DFT results

AgZr4InC2 [P-6m2]
functional: HSEsol
density of electronic states g(E) within roughly 0.2 eV on either side of the Fermi level: 0.496 states/eV per atom

GeSi$_{4}$C$_{5}$ [#82]
functional: DFT-PBEsol
C13: 132.8 GPa
C33: 377.7 GPa
C44: 231.3 GPa
Poisson's ratio (Hill): 0.173
empirically estimated Vickers hardness: 27.03 GPa
polycrystalline P-wave velocity: 10.88 km s⁻¹

CaPdN [#131]
functional: optB86b-vdW
density of electronic states g(E) within roughly 0.2 eV on either side of the Fermi level: 0.452 states/eV per atom

Sr$_{4}$AsBiO [#107], on the lattice of Sr4SbBiO
functional: r²SCAN+D3(BJ)-ATM
lowest q = 0 optical phonon frequency ν$_{opt}$ (minus sign if imaginary): 59.87 cm⁻¹
ε$_{∞}$ (isotropic average): 7.368
long-wavelength index of refraction (isotropic average): 2.715

TiNb3C2N2 [I4/mmm]
functional: DFT-PBEsol
density of electronic states g(E) within roughly 0.2 eV on either side of the Fermi level: 0.394 states/eV per atom
Hill shear modulus: 198.2 GPa
polycrystalline Young's modulus (Hill): 492.6 GPa
C11: 697.2 GPa
C12: 132.3 GPa
C13: 128.9 GPa

Mg$_{2}$Cd$_{4}$ZnTe$_{7}$ [#160]
functional: HSE12s
computed lowest direct bandgap: 1.883 eV

YOs [#194]
functional: optB88-vdW
volume per atom: 24 A^3/atom

AgAlTe2 [I-42d], at 2 GPa
functional: MN12-SX
computed lowest direct bandgap: 2.301 eV
measured: AgAlTe2 (I-42d) at ambient pressure: band gap = 2.27 eV (300 K, room-temperature measurement quoted from Tell et al.)